Simulation summary

According to PET-OMAD-S (machine-learned potential), cubic Sc₃AlO (Pm3̄m) has a bulk modulus of 97 GPa.
At the PET-MAD-S 1.6 (machine-learned potential) level, monoclinic Cs₂NaInI₄ (P2/m) shows a bulk modulus of 12 GPa.
According to DFT (PBEsol), orthorhombic HfRuNiZn (Pmmm) has a bulk modulus of 190 GPa.
According to SevenNet-l3i5 (machine-learned potential), RhNiSi2 (P4mm) (remark: doubtful: it relaxed to a cell whose proportions differ from the given one's by over 8%) has a bulk modulus of 166 GPa.
Measurements on Ga2S3 (Cc) find a bulk modulus of 49 GPa (powder, high-pressure X-ray diffraction data of Lai et al.). According to DFT (r2SCAN), Ga2S3 (Imm2) has a bulk modulus of 37 GPa.
According to PET-OMAD-S (machine-learned potential), MoPtZn (P4mm) has a bulk modulus of 188 GPa.
According to DFT (PBEsol), tetragonal Ti₂NiPt (P4mm) has a bulk modulus of 163 GPa.
At the DFT (PBEsol) level, tetragonal In₂Te₅ (I4/m) shows a bulk modulus of 20 GPa.
According to MACE-MPA-0 (machine-learned potential), tetragonal CaRuCoAs₂ (I4̄m2) (remark: doubtful: it relaxed to a cell whose proportions differ from the given one's by over 8%) has a bulk modulus of 66 GPa.
According to HISS+SOC, trigonal CaGeSeO₆ (P312) has a bulk modulus of 138 GPa.
According to DFT (PBEsol), monoclinic SrAsH (P2₁/m) has a bulk modulus of 37 GPa.
According to PET-OMAD-S+D3(BJ) (machine-learned potential), Ag2InGaO4 (R-3m) (1 + 1 superlattice) has a bulk modulus of 138 GPa.
At the MACE-MPA-0 (machine-learned potential) level, tetragonal KRb₄CuO₂Se (P4/mmm) shows a bulk modulus of 22 GPa.
At the PET-OMAD-S (machine-learned potential) level, cubic Sc₃ZnS (Pm3̄m) shows a bulk modulus of 76 GPa.
According to PET-OMat-S (machine-learned potential), trigonal ordered Hg₀.₂₅Zn₀.₇₅Se₀.₇₅Te₀.₂₅ (P3m1) has a bulk modulus of 47 GPa.
At the PET-MAD-S 1.6 (machine-learned potential) level, Mg2Zn4Se5Te (P3) shows a bulk modulus of 53 GPa.
According to DFT (PBEsol), cubic Sr₂CdTeO₆ (Fm3̄m) has a bulk modulus of 131 GPa.
According to PET-OMAD-S (machine-learned potential), Cd3BeS3Te (R3m) has a bulk modulus of 59 GPa.
According to DFT (PBEsol), EuVNiAs2 (I-4m2) has a bulk modulus of 80 GPa.
At the DFT-LDA level, tetragonal Al₂TeSe₄ (I4/m) shows a bulk modulus of 27 GPa.
At the optB88-vdW level, cubic ordered Ta₀.₅Nb₀.₅W (Fm3̄m) shows a bulk modulus of 245 GPa.
At the SevenNet-l3i5 (machine-learned potential) level, rhombohedral LaNaSeTe (R3̄m) shows a bulk modulus of 36 GPa.
At the MACE-MPA-0 (machine-learned potential) level, rhombohedral Ti₆GaC (R3̄) shows a bulk modulus of 122 GPa.
According to MACE-MPA-0 (machine-learned potential), BaSrSnS4 (Ama2) has a bulk modulus of 28 GPa.